{"formula": "tungsten ditelluride (WTe2)", "case": "nanosheet, two layers, turned 180°, Te over W", "xc": "HSE", "remark": "doubtful: the step to a band edge, which was taken from another method's bands, may not hold here", "electron affinity [eV]": 3.50}
{"formula": "TiMo2RuCN", "sg": "Pmm2", "case": "2 + 2 superlattice", "xc": "r²SCAN", "mean distance from C to its 6 nearest neighbours [Å]": 2.101}
{"formula": "NaLiMgGeO4", "sg": "Cm", "case": "1 + 1 superlattice", "xc": "GGA-PBEsol", "formation energy [eV per atom]": -2.10}
{"formula": "Zn6SSe5", "sg": "Cm", "xc": "PET-OMat-S (machine-learned potential)", "volume [Å³ per atom]": 23.0}
{"formula": "MnFeS2O8", "sg": "Amm2", "case": "2 + 2 superlattice", "xc": "GGA-PBE", "largest spin moment on one atom [μB]": 4.131}
{"formula": "2H-silver", "observed": "volume = 17.81 Å³/atom (diffraction)", "xc": "PET-MAD-S 1.6 (machine-learned potential)", "volume [Å³ per atom]": 17.5}
{"formula": "Nb2S2TeSe", "sg": "R3m", "case": "2 + 2 superlattice", "xc": "PBE+D3(BJ)", "computed band gap [eV]": 0.00}
{"formula": "Sn2SSe3", "sg": "P3m1", "xc": "PBE+D3(BJ)", "lattice constant a [Å]": 3.798, "lattice constant c [Å]": 11.91, "density [g/cm³]": 5.654, "mean distance to the nearest neighbour [Å]": 2.687, "mean distance from Sn to its 6 nearest neighbours [Å]": 2.694}
{"formula": "ScGaS3", "case": "sheet, two layers, parallel, S over Ga", "xc": "PBE+D3(BJ)", "remark": "doubtful: the k-mesh, or the interpolation on it, may be too coarse", "work function [eV]": 3.60}
{"formula": "W2VCrN4", "sg": "Pmm2", "case": "2 + 2 superlattice", "xc": "GGA-PBEsol", "remark": "doubtful: it includes the strain energy of another functional's geometry", "formation energy [eV per atom]": -0.69}
{"formula": "Cd4Zn2Se3S3", "sg": "Pc", "case": "2 + 2 superlattice", "xc": "PET-OMAD-S (machine-learned potential)", "shear modulus (Hill average) [GPa]": 19.16, "Young's modulus (Hill average) [GPa]": 51.80}
{"formula": "tin dioxide (SnO2)", "case": "nanosheet", "xc": "PBE+D3(BJ)", "formation energy [eV per atom]": -1.48}
{"formula": "Hf3CN", "sg": "R-3", "xc": "PET-OMat-S (machine-learned potential)", "bulk modulus [GPa]": 193}
{"formula": "InGaTe2", "case": "nanosheet", "xc": "r²SCAN+D4", "remark": "doubtful", "ionization potential [eV]": 5.55}
{"formula": "zirconium disulfide (ZrS2)", "case": "nanosheet", "xc": "optB88-vdW", "ionization potential [eV]": 6.86}
{"formula": "ScCdInC2", "sg": "P-4m2", "xc": "GGA-PBE", "lattice constant a [Å]": 3.922, "lattice constant c [Å]": 5.637, "density [g/cm³]": 5.672, "mean distance to the nearest neighbour [Å]": 2.407, "mean distance from Cd to its 10 nearest neighbours [Å]": 2.657}
{"formula": "YAgMg", "sg": "P63/mmc", "xc": "LDA", "computed band gap [eV]": 0.00}
{"formula": "silicon (Si)", "case": "nanosheet, two layers, parallel, Si over Si", "xc": "rev-vdW-DF2", "lattice constant a [Å]": 4.127, "mean distance to the nearest neighbour [Å]": 2.383, "height between the outermost atoms [Å]": 2.414, "spacing of the two layers' centres [Å]": 2.414}
{"formula": "PtPdTe4", "sg": "P2/m", "xc": "GGA-PBE", "density of states within about 0.4 eV of the Fermi level [states/eV per atom]": 0.438}
{"formula": "Rb2KAuO", "sg": "P4/mmm", "xc": "GGA-PBEsol", "volume [Å³ per atom]": 31.3}
{"formula": "CoNiAgCuSn4", "sg": "P2/m", "case": "1 + 1 superlattice", "xc": "PW91", "density of states within about 0.4 eV of the Fermi level [states/eV per atom]": 0.520}
{"formula": "CoZnOSe", "sg": "P3m1", "xc": "LDA+U", "net magnetic moment [μB per atom]": 0.73}
{"formula": "Ni2SeS", "sg": "R3m", "case": "1 + 1 superlattice", "xc": "WC", "density of states within about 0.4 eV of the Fermi level [states/eV per atom]": 0.560}
{"formula": "Li2SrTa2O7", "sg": "I4/mmm", "observed": "band gap = 3.9 eV (powder, diffuse reflectance)", "xc": "PBE0@PBE", "computed band gap [eV]": 4.70}